* LaOs4Sb12 (space group Im-3): r2SCAN+D3 longitudinal speed of sound 4.55 km/s, transverse speed of sound 2.56 km/s, Debye temperature 293 K; vs observed: Debye temperature = 270 K (single crystal, calorimetric, relaxation calorimetry)
* B20 GaPd: revPBE+D3 longitudinal speed of sound 4.91 km/s, transverse speed of sound 2.50 km/s, Debye temperature 343 K
* CsCl-type HfRh: AM05 longitudinal speed of sound 4.04 km/s, transverse speed of sound 1.28 km/s, Debye temperature 151 K; vs observed: HfRh (phase not stated): Debye temperature = 270 K (calorimetric, annealed 3 h at 1600 C)
* rock-salt AgBr (space group Fm-3m): PBE+D3 longitudinal speed of sound 3.03 km/s, transverse speed of sound 1.24 km/s, Debye temperature 142 K; vs observed: longitudinal speed of sound = 2.9 km/s, Debye temperature = 140 K (calorimetric, Debye fit near T = 0.3 theta)
* GdAgGe (space group P-62m): LAK longitudinal speed of sound 4.20 km/s, transverse speed of sound 2.47 km/s, Debye temperature 289 K
* tetragonal thallium monoselenide: LAK longitudinal speed of sound 2.28 km/s, transverse speed of sound 1.19 km/s, Debye temperature 122 K; vs observed: Debye temperature = 180 K (tetragonal)
* rock-salt lithium chloride: r2SCAN meta-GGA longitudinal speed of sound 5.70 km/s, transverse speed of sound 3.39 km/s, Debye temperature 436 K; vs observed: longitudinal speed of sound = 5.26 km/s (298 K), transverse speed of sound = 3.06 km/s (at 298 K), Debye temperature = 420 K (from measurements near half the Debye temperature)
* germanium-I: vdW-DF-cx longitudinal speed of sound 4.99 km/s, transverse speed of sound 3.02 km/s, Debye temperature 348 K; vs observed: longitudinal speed of sound = 5.18 km/s (293 K), transverse speed of sound = 3.26 km/s, Debye temperature = 378 K (diamond, 0 K)
* Lu (lutecium) (space group #194): GGA-PBEsol longitudinal speed of sound 3.05 km/s, transverse speed of sound 1.84 km/s, Debye temperature 200 K; vs observed: longitudinal speed of sound = 2.765 km/s (293 K), transverse speed of sound = 1.574 km/s (293 K), Debye temperature = 185 K (hcp)
* CuDyGe (space group #186): r2SCAN+D3 longitudinal speed of sound 4.51 km/s, transverse speed of sound 2.64 km/s, Debye temperature 326 K
* C15 HfV2 (space group #227): SCAN longitudinal speed of sound 3.99 km/s, transverse speed of sound 1.74 km/s, Debye temperature 230 K; vs observed: Debye temperature = 187 K (Laves phase, calorimetric)
* corundum-type divanadium trioxide (space group #167): r2SCAN+D4 longitudinal speed of sound 8.04 km/s, transverse speed of sound 4.27 km/s, Debye temperature 660 K; vs observed: longitudinal speed of sound = 7.517 km/s (α-Al2O3 type (trigonal), single crystal, 273 K, Hill average, ultrasonic pulse), transverse speed of sound = 4.058 km/s (α-Al2O3 type (trigonal), single crystal, 273 K, Hill average, ultrasonic pulse), Debye temperature = 625.2 K (α-Al2O3 type (trigonal), single crystal, 298 K, from elastic constants, from Hill average moduli, ultrasonic pulse)
* Mo (space group Im-3m): PBE+D3 longitudinal speed of sound 6.59 km/s, transverse speed of sound 3.53 km/s, Debye temperature 471 K; vs observed: longitudinal speed of sound = 6250 m/s (bcc), transverse speed of sound = 3350 m/s, or 3.35 km/s (298 K), Debye temperature = 380 K (bcc, mean value)
* wurtzite beryllium monoxide (space group #186): r2SCAN+D3 longitudinal speed of sound 12.2 km/s, transverse speed of sound 7.43 km/s, Debye temperature 1290 K; vs observed: longitudinal speed of sound = 12.15 km/s (298 K), transverse speed of sound = 7.3 km/s, Debye temperature = 1173 K
* hcp elemental ruthenium: BEEF-vdW longitudinal speed of sound 6.73 km/s, transverse speed of sound 3.95 km/s, Debye temperature 542 K; vs observed: longitudinal speed of sound = 6.78 km/s (single crystal, 295 K), transverse speed of sound = 3740 m/s (hcp), Debye temperature = 600 K (0 K)
* alpha-aluminium: vdW-DF2 longitudinal speed of sound 5.70 km/s, transverse speed of sound 2.71 km/s, Debye temperature 353 K; vs observed: longitudinal speed of sound = 6.42 km/s (polycrystal, 295 K), transverse speed of sound = 3143 m/s, or 3.143 km/s (direct shear wave propagation), Debye temperature = 428 K (fcc)